Calculated properties

According to HSE06 with spin-orbit coupling, rocksalt ytterbium monoselenide (geometry optimized at the r²SCAN+rVV10 level) has a computed bandgap energy of 0.31 eV. Experiment gives it a band gap of 1.35 eV (lower end of a quoted experimental range).
According to PBE0, delta-CsPbI3 [Pnma] has a computed bandgap energy of 3.90 eV.
At the G0W0@HSE06 level, Pb$_3$(B$_3$O$_7$)(NO$_3$) [Pnma] (structure from r2SCAN relaxation) shows a computed bandgap energy of 6.06 eV.
According to TASK, Cs2HgSe2 [Pbam] (on the r2SCAN+rVV10 structure) has a computed bandgap energy of 3.22 eV. In the lab, Cs2HgSe2 (Pbam) shows a band gap of 2.9 eV (powder, diffuse reflectance).
According to G0W0@PBE, KSbSe$_2$ [P$\bar{1}$] (geometry optimized at the r²SCAN+rVV10 level) has a computed bandgap energy of 2.29 eV.
According to LAK, sulvanite-type copper niobium selenide has a computed bandgap energy of 1.60 eV. As measured, Cu3NbSe4 (P-43m) has an optical gap of 2.17 eV (from a Tauc plot for direct transitions, at an unstated temperature, by diffuse reflectance, on a powder).
At the r2SCAN0 level, Cs$_2$Cd$_3$Te$_4$ [Ibam] shows a computed bandgap energy of 3.42 eV. Measurements on Cs2Cd3Te4 (Ibam) find a band gap of 2.45 eV (single crystal, direct, undoped).
At the vdW-DF-cx level, orthorhombic LaFeO3 [Pnma] shows a computed bandgap energy of 0.00 eV.
According to DFT (r2SCAN), cesium silver indium chloride double perovskite [Fm$\bar{3}$m] has a computed bandgap energy of 1.55 eV.
According to r2SCAN+rVV10, rocksalt sodium bromide has a computed bandgap energy of 4.99 eV. Experiment gives it a band gap of 7.5 eV (NaCl structure, approximate value).
According to HSE06+D3, BaLa$_2$In$_2$Se$_7$ [Pbam] has a computed bandgap energy of 1.49 eV.
At the vdW-DF3-opt2 level, Bi$_2$Ge$_3$O$_9$ [P6$_3$/m] shows a computed bandgap energy of 2.93 eV.